DFT results

| compound | space group | system | theory | remark | result | experiment |
|---|---|---|---|---|---|---|
| CoPd | R-3m | (11-20) surface, 5.3 Å film | MEAM (force field) | - | surface formation energy 2.0 J/m² | - |
| Fe2Co | Fmmm | (100) surface, 7.0 Å film | DFT (PBEsol) | - | magnetization M 2.4 Bohr magnetons per atom | - |
| ordered Sn$_{0.5}$Ge$_{0.5}$Se$_2$ | I$\bar{4}$, no. 82 | Ga-on-Sn substitution, substituted fraction x = 1/5 | DFT (PBE) | - | lattice parameter a 6.072 Å; unit cell dimension c 10.09 Å; ⟨d$_{NN}$⟩ (dopant site, 4-fold coordination) 2.451 Å; change in average atomic volume -3.191 % | - |
| Al2 In1 N3 | P3m1, no. 156 | Se-on-N substitution (site 4 of 6), substituted fraction x = 1/18 | DFT (PBEsol) | - | lattice parameter a 3.274 Å; unit cell dimension c 16.15 Å; ⟨d$_{NN}$⟩ (dopant site, 4-fold coordination) 2.467 Å; change in average atomic volume 3.584 % | - |
| Ag1 Mg1(10$\bar{1}$0) slab | R$\bar{3}$m, no. 166 | 3.4 Å thick film | DFT-LDA | doubtful | DOS near E$_F$ (about ±0.2 eV) 0.359 states/eV per atom | - |
| orthorhombic LaScO$_3$(100) slab | Pnma, no. 62 | 5.8 Å thick film | DFT (PBEsol) | - | computed smallest valence-to-conduction band gap at the same k-point 3.529 eV | bulk LaScO3 (Pnma): band gap 6.0 eV (onset of optical conductivity) |
| CoNiSi2 | Pmm2 | (110) surface, 6.5 Å film | DFT (PBEsol) | - | magnetization M 0.0 Bohr magnetons per atom | - |
| B1 C5 Li1 | Amm2, no. 38 | - | BLYP | - | DOS near E$_F$ (about ±0.4 eV) 0.024 states/eV per atom | - |
| Ga1 In1 O4 Zn1(11$\bar{2}$0) slab | R3m, no. 160 | 5.0 Å thick film | HSE06+D3(BJ)-ATM | - | CBM depth below vacuum 4.2 eV | - |
| Al1 Ga1 In1 P3(110) slab | C222$_1$, no. 20 | 10.6 Å thick film | HSE06@PBE | - | CBM depth below vacuum 4.1 eV | - |
| Ca1 Ni1 P2 Zn1 | I$\bar{4}$m2, no. 119 | Pt-on-Ni substitution, substituted fraction x = 1/5 | DFT (PBE) | - | DOS near E$_F$ (about ±0.4 eV) 0.386 states/eV per atom | - |
| C1 Cs1 N1 S1 | Pnma, no. 62 | - | HSE06@PBE | - | computed E$_g$ 5.5 eV | - |
| Al1 In1 N6 Sc4(010) slab | C2/m, no. 12 | 4.7 Å thick film | r2SCAN meta-GGA | - | computed E$_g$ 0.0 eV | - |
| HfGeO4 | P21/c | - | DFT-LDA | - | m$_e$* 0.43 m_0 | - |
| BiSb3SeTe5 | Cm | I substituting for Se, 1 in 4 | PBE+D3(BJ) | - | lattice parameter a 7.431 Å; unit-cell parameter b 4.291 Å; unit cell dimension c 19.95 Å; ⟨d$_{NN}$⟩ (dopant site, 6-fold coordination) 3.205 Å; change in average atomic volume 1.506 % | - |
| Na3PSe4 | P-421c | (100) surface, 11.1 Å film | MS2 | - | IP 5.7 eV | - |